Calculations on In2 Mn1 S2 Se2 in #1 with HSE06 yield a volumetric mass density of 4.411 g/cm³, a ⟨d$_{NN}$⟩ of 2.492 Å, a lattice parameter a of 5.748 Å, a cell parameter along the b axis of 5.795 Å, a lattice constant c of 6.981 Å and a mean distance d$_{avg}$ of the 4 nearest atoms from the In site of 2.538 Å.

With r2SCAN, we obtain for S1 Se1 Te1 Zn3 in #9 a G$_{VRH}$ of 29.98 GPa, a polycrystalline Young's modulus (Hill) of 77.59 GPa, a maximum phonon frequency at Γ (simulation cell) of 299.8 1/cm, a mixing energy relative to Zn$_{3}$SeTe$_{2}$ and Zn$_{3}$SeS$_{2}$ in the Cc structure of 21.96 meV/atom, a ν$_{VRH}$ of 0.294 and a longitudinal sound speed in the polycrystalline material of 4.469 km s⁻¹.

With LDA, we obtain for cubic TiS$_{2}$ a lowest zone-center optical phonon frequency (negative if imaginary) of 99.03 1/cm.

With HSE06, we obtain for NbPtAl2 in P4/mmm (+1.5% uniaxial strain along [001]) a theoretical bandgap of 0.00 eV.

With r2SCAN, we obtain for Pd2 Tl3 in #164 (remark: without LO-TO splitting) a highest Γ-point phonon frequency of 140 1/cm.

With HSE06, we obtain for Cu1 Ga1 V2 in #123 a formation energy from the elements of -0.16 eV/atom.

With HSE06, we obtain for Cl4 Li2 Mg1 in #65 an electron effective mass of 0.40 m_0.

With MS2, we obtain for Cs1 Sb1 Zn1 in #194 (remark: doubtful: it includes the strain energy of another functional's geometry) a formation energy from the elements of -0.36 eV/atom.

Calculations on In5GaP5As in P3m1 (+2% biaxial strain in the (11-20) plane, other dimensions held) with r2SCAN yield a lowest zone-center optical phonon frequency (negative if imaginary) of 34.34 1/cm.

Experimentally, unstrained LaNbO4 (monoclinic fergusonite, C2/c) has a band gap of 4.35 eV (powder, UV-vis diffuse reflectance). With r2SCAN, we obtain for fergusonite LaNbO4 in C2/c (+1% biaxial strain in the (010) plane) a theoretical lowest direct bandgap of 4.362 eV.

With r2SCAN, we obtain for As2 B3 Sb1 in #115 (at the lattice parameters of B$_{3}$P$_{2}$Sb) (remark: without LO-TO splitting) a highest Γ-point phonon frequency of 784 1/cm.

Calculations on Cl5 Cs2 Mo1 in #123 with HISS (remark: not the ground state; doubtful) yield an electron effective mass of 0.48 m_0.